{"compound": "HfO2", "space_group": "No. 194", "method": "r2SCAN", "atomic volume [Å³/atom]": 10.4, "lab value": "HfO2 (P21/c): volume = 11.53 Å³/atom (diffraction)"}
{"compound": "CdCs2F6Hg", "space_group": "No. 225", "method": "r2SCAN+rVV10", "atomic volume [Å³/atom]": 18.3}
{"compound": "AlO4V", "space_group": "No. 13", "system": "without spin polarization", "method": "r2SCAN", "atomic volume [Å³/atom]": 9.1}
{"compound": "NaCuFe2O4", "space_group": "Pc", "method": "r2SCAN", "atomic volume [Å³/atom]": 12.3}
{"compound": "FeNiO4Si", "space_group": "No. 74", "method": "r2SCAN", "atomic volume [Å³/atom]": 9.6}
{"compound": "NaNbO3", "space_group": "No. 70", "method": "r2SCAN", "atomic volume [Å³/atom]": 13.2, "lab value": "NaNbO3 (Pbcm): volume = 11.88 Å³/atom (diffraction)"}
{"compound": "Hf7O20Ti3", "space_group": "No. 2", "method": "HSE06", "atomic volume [Å³/atom]": 11.2}
{"compound": "BaFe4O11Sr3", "space_group": "No. 65", "method": "r2SCAN+U", "atomic volume [Å³/atom]": 12.4}